DFT results

Crystal; Space group; expt.; Theory; Result
Co4FeGe2Ti; P4/mmm; -; r²SCAN; "site magnetic moment (max.) 3.12 Bohr magnetons; μ0M 0.98 T; spin polarization ratio at the Fermi energy (absolute value) 100 %; E(lowest non-FM order) − E(FM) 11 meV per magnetic atom"
Be3N2 (triberyllium dinitride); P6_3/mmc; Be3N2 (Ia-3): volume = 6.75 Å³/atom (diffraction); r²SCAN; V/N 6.8 Å^3/atom